Computed values

At the DFT (PBEsol) level, ZnTe shows an atomic volume of 27.9 Å^3/atom. As measured, ZnTe (F-43m) has a volume of 28.22 Å³/atom (diffraction).

According to DFT (PBE), In2Sr4PN (Amm2, orthorhombic) (-2% uniaxial strain parallel to [100]) has a ΔE vs. the undeformed cell of 2.093 meV per atom and a σ (uniaxial, tension positive) of -1.059 GPa.

According to SCAN, HfZr3Si4S4 (I4mm) (remark: doubtful: it includes the strain energy of another functional's geometry) has a ΔHf of -1.33 eV atom⁻¹.

At the revPBE level, Cu2TeSe (P-6m2, hexagonal) ((0001) in-plane biaxial strain of -2%) shows an atomic volume of 19.9 Å^3/atom.